Calculated properties

Sr₇GeN₆ (Pbcn) was studied in r²SCAN, where its shear modulus μ equals 42 GPa and its Young's modulus of elasticity equals 105 GPa.
Within r²SCAN, GaInS₂ (P2₁/m) is found to have a bulk modulus B_0 of 23 GPa.
Within r²SCAN+rVV10, Ga₂BeSe₄ (001) (I-42m) is found to have a γ_surf of 0.7 J m⁻².
The point defect Hᵢ in NbTaC₂ (I4₁/amd) was studied in r²SCAN, where its binding energy of an extra hydrogen atom to the host lattice equals -1.89 eV, its change in cell volume induced by one extra hydrogen atom equals 3.6 Å3 and its change in the cell's net magnetic moment due to a single hydrogen interstitial equals 0.00 μB.
The point defect V(Cu)[0] in WCu₂Te₄ (I-42m) was studied in r²SCAN, where its M_tot(with vacancy) − M_tot(pristine) equals 0.00 μB.
Within r²SCAN, UCo2Ni3 (R3m) is found to have a cell volume per atom of 13 Å³ per atom.
Within r²SCAN+rVV10, Bi₂Se (P-3m1) is found to have a heat of formation of -0.2 eV per atom.
Within r²SCAN+rVV10, against HSE06's band edges, the point defect Cs(Ba) in CaBa₂H₆ (Pnma) is found to have a defect donor level below the conduction band edge of 1.75 eV, an acceptor level position above E_v of 1.80 eV and an energy separation between the deepest defect level and the nearest band edge of 1.75 eV.
Co₂Fe (P4/mmm) was studied in r²SCAN, where its net magnetization equals 2.2 μ_B/atom.
MoB₂O₆ (011) (Pnma) was studied in r²SCAN, where its ionization potential equals 8.4 eV.
InBe₂HgCuTe₅ (P1) was studied in HSE06, where its cell volume per atom equals 28 Å³ per atom.
La10Bi8O27 (P1) was studied in r²SCAN, where its net magnetization equals 0.0 μ_B/atom.
Within r²SCAN, Zn₃CuPt₉Ni₂Sc (Pmmm) is found to have a heat of formation of -0.5 eV per atom.
Sn₂HfY₂Pb₆Te₁₃ (P-1) was studied in DD-RSH-CAM with spin-orbit coupling, where its calculated E_g^dir − E_g (DD-RSH-CAM) equals 0.11 eV.
Within r²SCAN+rVV10, MgTm₂CS₂ (P-3m1) is found to have a heat of formation of -1.7 eV per atom.
Ni₉Co (010) (Cmcm) was studied in r²SCAN (remark: on the second side of (010), next to Ni), where its r²SCAN barrier height E_b for dissociative chemisorption of gaseous H₂O equals 0.23 eV, its H₂O dissociation barrier relative to the adsorbed molecule at the r2SCAN level equals 0.77 eV, its transition-state energy E_TS for dissociative adsorption of H₂O (r²SCAN) equals 0.23 eV and its r²SCAN co-adsorption energy of adjacent H₂O fragments equals -0.74 eV.
ZrHf₂O (31-1) (Cc) was studied in r²SCAN, where its γ_surf equals 2.0 J m⁻².
Y2AlSi2 (P4/mbm) was studied in r²SCAN, where its cell volume per atom equals 20 Å³ per atom. As measured, Y2AlSi2 (Immm) has a volume of 20.17 Å³/atom (diffraction).
ZrMg₂O₄ (C2/m) was studied in an optimally tuned hybrid (PBE-based), where its tuned short-range exact-exchange mixing parameter equals 32.2 % and its spread of the WF selected for tuning equals 0.98 Å².
Co₄Fe₃V (R-3m) was studied in r²SCAN, where its spin polarization of the current (negative for minority spin) equals 22 %, its smallest unscreened plasma frequency for any polarisation direction equals 3.39 eV, its max. eigenvalue of the ω_p tensor equals 3.45 eV, its electron mean free path–resistivity product λρ_0 equals 17.6 10⁻¹⁶ Ω m², its best-axis ρλ product equals 17.3 10⁻¹⁶ Ω m² and its ρλ along the worst axis equals 17.8 10⁻¹⁶ Ω m².
Pt₃Ni₅Fe₄ (Cmm2) was studied in r²SCAN, where its volumetric mass density equals 12.32 g/cm^3, its energy relative to competing phases equals 56 meV atom⁻¹, its cohesive energy E_c equals 5.10 eV per atom and its N(E_F) equals 0.59 per eV per atom.
Al₃Ac (11-20) (P6₃/mmc) was studied in r²SCAN, where its WF equals 3.4 eV.
Within r²SCAN, Ir₂TbP (P2₁/c) (non-spin-polarized) is found to have a heat of formation of -1.0 eV per atom.
VCu₂RbSe₂S₂ (Ama2) was studied in r²SCAN, where its shear modulus μ equals 13 GPa and its Young's modulus of elasticity equals 33 GPa.